Simulation summary

We ran GW (G₀W₀@HSE06) on monoclinic MgZn<sub>2</sub>O<sub>3</sub> (space group P2<sub>1</sub>/m, #11) and found that its calculated widest gap near the Fermi level is 4.413 eV and its calculated gap between filled and empty levels is 4.413 eV. When MgZn2O3 (alloy, P63mc) is measured, the band gap is 3.99 eV (film, optical transmission). When the neutral Mn<sub>Ga</sub> defect in trigonal MoMnGaN (space group P-3m1, #164) (periodic cell with 32 atoms) is calculated with AM05, the density of states within about 0.4 eV of the Fermi level is 0.664 states/eV per atom, the spin polarisation near the Fermi level is -20.15 %, the net spin moment of the cell is 17.47 μB and the largest spin moment on one atom is 3.180 μB. We ran TM on tetragonal Ta<sub>2</sub>CoNi<sub>5</sub>Al<sub>4</sub> (space group I4/mmm, #139) (remark: doubtful: the average over energy may be far from the value at the Fermi level itself, and can even change the other way) and found that its density of states within about 0.4 eV of the Fermi level is 0.695 states/eV per atom. We ran DFT (LDA) on triclinic Ba<sub>4</sub>SnGe<sub>3</sub>O<sub>12</sub> (space group P1, #1) (remark: doubtful: it includes the strain energy of another functional's geometry) and found that its energy of mixing from BaGeO3 and BaSnO3 in the P212121 structure is 12.55 meV/atom. When the neutral V<sub>Ti</sub> defect (next to 6 N) in tetragonal Ti<sub>4</sub>NbCN<sub>4</sub> (space group I4/mmm, #139) (periodic cell with 50 atoms) is calculated with HSEsol, the density of states within about 0.4 eV of the Fermi level is 0.282 states/eV per atom. We ran DFT-HSE06 on the Rh<sub>Ge</sub> defect in LiNbO3-type ZnGeO<sub>3</sub> (space group R3c, #161) (25% Rh doping) and found that its calculated widest gap near the Fermi level is 1.764 eV, its calculated gap between filled and empty levels is 1.067 eV, its net spin moment of the cell is 1 μB and its largest spin moment on one atom is 0.705 μB. When the W<sub>V</sub> defect in triclinic Bi<sub>4</sub>V<sub>2</sub>O<sub>11</sub> (space group P-1, #2) (1 in every 4 substituted) is calculated with DFT-r2SCAN (remark: doubtful), the substitution energy is 1.79 eV. We ran DFT-r2SCAN on hexagonal MoRu<sub>2</sub>Co (11-20) (space group P-6m2, #187) (5.4-Å-thick slab) and found that its work function is 4.31 eV. When the neutral V<sub>Se</sub> defect (site 2 of 2) in triclinic Y<sub>6</sub>Ge<sub>2</sub>Se<sub>3</sub>S (space group P-1, #2) (periodic cell with 36 atoms) is calculated with DFT-PBEsol, the density of states within about 0.4 eV of the Fermi level is 0.322 states/eV per atom. We ran DFT-PBEsol on NbNi2Al (space group P4/mmm) and found that its bulk modulus is 194 GPa. When the neutral V<sub>Ta</sub> defect (next to 8 Ta) in cubic Ta<sub>3</sub>Mo (space group Fm-3m, #225) (periodic cell with 32 atoms) is calculated with DFT-r2SCAN, the mean outward shift of the defect site's first shell of neighbours is -0.098 Å and the largest shift of a host atom is 0.098 Å. We ran DFT-HSE06 on tetragonal CoPt (001) (space group P4/nmm, #129) (7.2-Å-thick slab) (remark: doubtful: it includes the strain energy of another functional's geometry) and found that its surface energy is 1.14 J/m². We ran DFT-r2SCAN on orthorhombic ScZr<sub>5</sub>Rh<sub>6</sub> (010) (space group Cmmm, #65) (13.8-Å-thick slab) and found that its surface energy is 1.51 J/m². We ran DFT-r2SCAN on the Ti<sub>Sn</sub> defect in ilmenite-type CaSnO<sub>3</sub> (1 in every 8 substituted) and found that its lattice constant a is 5.479 Å, its lattice constant c is 15.26 Å, its mean distance from the doped site to its 6 nearest neighbours is 2.005 Å and its change in volume per atom is -1.138 %. We ran DFT-HSE06 on orthorhombic RuIr (space group Pmma, #51) and found that its calculated band gap is 0.00 eV. We ran DFT-HSE06 on tetragonal MgHfZn (100) (space group P4/nmm, #129) (8.0-Å-thick slab) and found that its density of states within about 0.2 eV of the Fermi level is 0.467 states/eV per atom. We ran r2SCAN+rVV10 on Cd substituting for Ga (site 3 of 4) in CaNi4Ga8 (space group C2/m) (1 in 16) and found that its density of states within about 0.4 eV of the Fermi level is 0.355 states/eV per atom. We ran DFT-HSE06 on Ba2SrMgO (space group P4/mmm) and found that its density of states within about 0.4 eV of the Fermi level is 0.657 states/eV per atom. We ran DFT-HSE06 on orthorhombic ZrTaNb<sub>6</sub> (space group Amm2, #38) and found that its density of states within about 0.4 eV of the Fermi level is 1.173 states/eV per atom. We ran DFT-r2SCAN on rhombohedral Ta<sub>4</sub>Mo<sub>3</sub> (0001) (space group R-3m, #166) (19.6-Å-thick slab) and found that its work function is 3.74 eV. We ran DFT-HSE06 on a neutral N vacancy (site 1 of 4) in Hf4CN3 (space group C2/m) (48-atom cell, from the pure elements) (remark: doubtful: it includes the strain energy of another functional's geometry) and found that its formation energy is 3.30 eV. When the Nb<sub>V</sub> defect in tetragonal VNi<sub>2</sub>Si<sub>3</sub> (space group P-4m2, #115) (1 in every 4 substituted) is calculated with DFT-r2SCAN, the lattice constant a is 3.805 Å, the lattice constant c is 5.575 Å, the mean distance from the doped site to its 4 nearest neighbours is 2.413 Å and the change in volume per atom is 1.871 %. When P substituting for Se (3-fold site) in RbTlCdSe2 (space group C2/m) (1 in 12) is calculated with r2SCAN+D4 (remark: doubtful: it includes the strain energy of another functional's geometry), the substitution energy is 2.33 eV. When Sc4Ir7Ge6 (space group Im-3m) is calculated with OFR2, the density of states within about 0.4 eV of the Fermi level is 0.384 states/eV per atom.